Calculated properties

Within HSE, CdHgS2 (cadmium mercury sulfide) in #156 is found to have a calculated smallest direct gap of 1.134 eV.
MgCd3ZnTe5 in Cm was studied in GGA-PBE, where its calculated smallest direct gap equals 1.111 eV.
Within GGA-PBE, wurtzite BAs in #186 is found to have a calculated smallest direct gap of 2.078 eV. In the lab, BAs (F-43m) shows a smallest direct gap of 4.12 eV (298 K, ellipsometry).
Within LDA, SiGe7 in #38 is found to have a calculated smallest direct gap of 0.346 eV.
Within HSE06@PBE, Ga2AlSb3 (gallium aluminum antimonide) in #44 is found to have a calculated smallest direct gap of 0.801 eV.
A 2D sheet of MoSe2 (molybdenum selenide) was studied in RPBE, where its calculated smallest direct gap equals 1.342 eV.
Within WC, YSc3InN5 (yttrium scandium indium nitride) in #160 (+3.6% (0001) biaxial strain) is found to have a calculated smallest direct gap of 1.402 eV.
ZrC (zirconium carbide) in #160 was studied in GGA-PBEsol, where its calculated smallest direct gap equals 0.683 eV.
Cs2CaCl4 (cesium calcium chloride) in #139 was studied in LDA, where its calculated smallest direct gap equals 5.214 eV.
InAlO3 (indium aluminum oxide) in #161 (+1.5% (11-20) biaxial strain) was studied in HSE, where its calculated smallest direct gap equals 4.024 eV.
alpha-SnSe in Pnma (+0.75% uniaxial strain along [010]) was studied in LDA, where its calculated smallest direct gap equals 0.624 eV. As measured, unstrained SnSe (orthorhombic layered, Pnma) has a smallest direct gap of 1.06 eV (single crystal, 300 K, spectroscopic ellipsometry).
Pb2AlNbO6 (lead aluminum niobium oxide) in #123 (+2.4% (110) biaxial strain) was studied in GGA-PBEsol, where its calculated smallest direct gap equals 0.997 eV.
2H-ZnS (initially wurtzite) was studied in HSE06@PBE, where its calculated smallest direct gap equals 3.377 eV. In the lab, it shows a band gap of 3.91 eV (2H, 2 K, gap at Gamma).
InGa3As4 (indium gallium arsenide) in #215 (-2.4% (001) biaxial strain) was studied in r²SCAN, where its calculated smallest direct gap equals 0.650 eV. When In0.25Ga0.75As (alloy, F-43m) is measured, the band gap is 1.18 eV (film, strained on GaAs, optical measurement).
Within PBE0, AlInN2 (aluminum indium nitride) in #156 is found to have a calculated smallest direct gap of 2.653 eV. Experimentally, Al0.5In0.5N (alloy, wurtzite, P63mc) has an optical gap of 2.56 eV (film, sputtered on sapphire, degenerate n-type 10^20-10^21 cm-3, Burstein-Moss shifted).
SiZrO4 in I-4m2 (-3.6% biaxial strain in the (001) plane, other dimensions held) was studied in GW (G0W0 from PBE), where its calculated smallest direct gap equals 5.302 eV.
anatase-type SnO2 in #141 (+1% [001] uniaxial strain) was studied in PBE+D3, where its calculated smallest direct gap equals 1.836 eV. As measured, unstrained SnO2 (rutile, P42/mnm) has a band gap of 3.5 eV.
Within optB88-vdW, Ag2PbGeTe4 in #40 (-0.8% (001) biaxial strain) is found to have a calculated smallest direct gap of 0.624 eV.
LiAuTe (lithium gold telluride) in #70 (+3% [010] uniaxial strain) was studied in HSE06@PBE, where its calculated smallest direct gap equals 2.253 eV.
SnSi3Ge4 in #215 was studied in B3PW91, where its calculated smallest direct gap equals 1.468 eV.
Within GW (G0W0 from LDA), ScInN2 in P4/mmm (at 3 GPa) is found to have a calculated smallest direct gap of 1.522 eV.
Within LDA, BiSbSTe2 in #160 (-1% (0001) biaxial strain) is found to have a calculated smallest direct gap of 0.553 eV.
Within HSE06@PBE, SrMgF4 (strontium magnesium fluoride) in #166 is found to have a calculated smallest direct gap of 8.579 eV.
Within GGA-PBEsol, Sc3InN4 in R-3m (-3% uniaxial strain along [0001]) is found to have a calculated smallest direct gap of 1.696 eV.
Zn2AsF in #160 (at 2 GPa) was studied in LDA (remark: doubtful: the gap is so narrow that the bands may be crossed or inverted), where its calculated smallest direct gap equals 0.055 eV.
Within HSE, In5GaN6 in P3m1 (+0.5% uniaxial strain along [0001]) is found to have a calculated smallest direct gap of 0.706 eV.
Within LDA+U, GeSiO4 in F-43m (on the lattice of SnSiO4) is found to have a calculated smallest direct gap of 1.452 eV.
Within r²SCAN, CuAgAl2Se4 (copper silver aluminum selenide) in #82 (+2% (001) biaxial strain) is found to have a calculated smallest direct gap of 1.408 eV.
Within GW (G0W0 from LDA), HfGeO4 in #65 is found to have a calculated smallest direct gap of 3.335 eV.
A 2D sheet of MoSeTe was studied in HSEsol (remark: doubtful: the step to a band edge, which was taken from another method's bands, may not hold here), where its calculated smallest direct gap equals 0.554 eV.
Within GGA-PBE, Ca2ZrTiO6 (calcium zirconium titanium oxide) in #123 is found to have a calculated smallest direct gap of 1.910 eV.
B1 NaBr (+1.2% (001) biaxial strain) was studied in GW (G0W0 from LDA), where its calculated smallest direct gap equals 6.435 eV. In the lab, unstrained NaBr (Fm-3m) shows a band gap of 7.1 eV.